Simulation summary

Task: estimate the LDA result for Al2As4GaIn3P2 (P1, triclinic).
Answer: volume per atom 24 Å^3/atom

Q: What does PET-OMat-S (machine-learned potential) give for Al5AsP2Sb2 (R3m, rhombohedral)?
A: The volume per atom is 25 Å^3/atom.

Q: What does revTPSS give for NiPRh (P4/nmm, tetragonal)?
A: The volume per atom is 12 Å^3/atom.

Task: estimate the HSE06+D3(BJ) result for Al2Ge (P63/mmc, hexagonal).
Answer: volume per atom 21 Å^3/atom

Q: What does MS-PBEl give for Zr3Ru (Immm)?
A: The volume per atom is 20 Å^3/atom.

Q: What does rev-vdW-DF2 give for AuGeTe4 (C2/m, monoclinic)?
A: The volume per atom is 28 Å^3/atom.

Q: What does r²SCAN+rVV10 give for Pb3Sn3Se4S2 (P1)?
A: The volume per atom is 28 Å^3/atom.

Q: What does N12 give for CaGe2Ru2 (I4/mmm, tetragonal)?
A: The volume per atom is 18 Å^3/atom.

Task: estimate the GFN1-xTB (tight binding) result for SnSi7 (I-42m) (at 2 GPa).
Answer: volume per atom 22 Å^3/atom

Task: estimate the LDA result for paraguanajuatite (Bi2Se3) (+1.2% uniaxial deformation along [11-20]).
Answer: volume per atom 27 Å^3/atom
As measured, unstrained Bi2Se3 (R-3m) has a volume of 28.38 Å³/atom (diffraction).

Task: estimate the PBEsol result for AuCsKP (P21/m, monoclinic) (at 4 GPa).
Answer: volume per atom 27 Å^3/atom

Task: estimate the r2SCAN result for CaPt2Y (C2, monoclinic).
Answer: volume per atom 22 Å^3/atom

Q: What does HSE06 give for BaMgZn2Ga2 (P-3m1)?
A: The volume per atom is 23 Å^3/atom.

Q: What does r2SCAN give for AuTiZr2 (P4/mmm, tetragonal)?
A: The volume per atom is 20 Å^3/atom.

Task: estimate the r²SCAN+SOC result for AlAs3Ga3P (P3m1, trigonal).
Answer: volume per atom 22 Å^3/atom

Q: What does PBEsol+D3(BJ) give for Cs4HgP2 (R-3m)?
A: The volume per atom is 40 Å^3/atom.